Calculations on cubic LaAlO3 (space group Pm-3m) (-1.5% uniaxial strain along [110]) with PBE+D3 yield a V/N of 11 Å^3/atom. Experimentally, unstrained LaAlO3 (Pm-3m) has a volume of 11.11 Å³/atom (diffraction). Calculations on calcite-type aluminium orthoborate (space group R-3c, #167) with DFT (PBEsol) yield a V/N of 8 Å^3/atom. When it is measured, the volume is 7.91 Å³/atom (diffraction). With r2SCAN meta-GGA, we obtain for BaSrZr2O6 (space group Cmmm) a V/N of 14 Å^3/atom. Calculations on Mg6S5Se (space group P3m1, #156) (biaxially strained by -2% in the (10-10) plane) with DFT (PBEsol) yield a V/N of 23 Å^3/atom. With PW91, we obtain for WRu (space group P4/mmm, #123) a V/N of 15 Å^3/atom. With PET-OMat-S (machine-learned potential), we obtain for TaV3O8 (space group Cmmm, #65) (biaxially strained by -1.6% in the (100) plane) a V/N of 11 Å^3/atom. Calculations on Fe5NiO8 (space group R-3m) (+1% biaxial strain in the (0001) plane) with PET-OMat-S (machine-learned potential) (remark: not the ground state) yield a V/N of 11 Å^3/atom. Calculations on Ga5P2As3 (space group I-4m2) (-1% uniaxial strain along [100]) with GFN1-xTB (tight binding) yield a V/N of 23 Å^3/atom. Calculations on spinel cadmium aluminum oxide (space group Fd-3m, #227) (under uniaxial strain of +1.6% in the [001] direction) with DFT-LDA yield a V/N of 10 Å^3/atom. Calculations on PaN (space group P63mc) with DFT (PBEsol) yield a V/N of 18 Å^3/atom. With MACE-MPA-0 (machine-learned potential), we obtain for MgZn2O3 (space group P3m1, #156) a V/N of 12 Å^3/atom. Calculations on HfWCN (space group P3m1) with DFT (PBEsol) yield a V/N of 11 Å^3/atom.